rhombohedral germanium(II) selenide in R3m
functional: r2SCAN+rVV10
cell volume per atom: 22.9 A^3/atom
lab value: GeSe (Pnma): volume = 22.57 Å³/atom (diffraction)

SrPbO2 in P21/c
functional: r2SCAN meta-GGA
cell volume per atom: 17.8 A^3/atom

CdZn2O3 in Cc
functional: r2SCAN+rVV10
cell volume per atom: 13.0 A^3/atom

spinel magnesium indate in Fd-3m
functional: r2SCAN+U
cell volume per atom: 12.8 A^3/atom

Mn3Cu13 in Im-3m
functional: r2SCAN meta-GGA
cell volume per atom: 12.1 A^3/atom

Mg30ZnNiO32 in P4/mmm
functional: r2SCAN+U
cell volume per atom: 9.3 A^3/atom

orthorhombic BaCu2Se2
functional: r2SCAN meta-GGA
cell volume per atom: 21.7 A^3/atom
lab value: volume = 21.75 Å³/atom (diffraction)

As3Se2 in R-3m
functional: r2SCAN+D4
cell volume per atom: 22.7 A^3/atom

CuAu2PO4 in P1
functional: HSE06 hybrid DFT
cell volume per atom: 15.2 A^3/atom

CuMnVO4 in Cmcm
functional: r2SCAN+U
cell volume per atom: 11.6 A^3/atom
lab value: volume = 11.67 Å³/atom (293 K, diffraction)

Ca6SnO8 in Fm-3m
functional: r2SCAN+rVV10
cell volume per atom: 14.2 A^3/atom

ZnSnSbP in I212121
functional: r2SCAN meta-GGA
cell volume per atom: 26.8 A^3/atom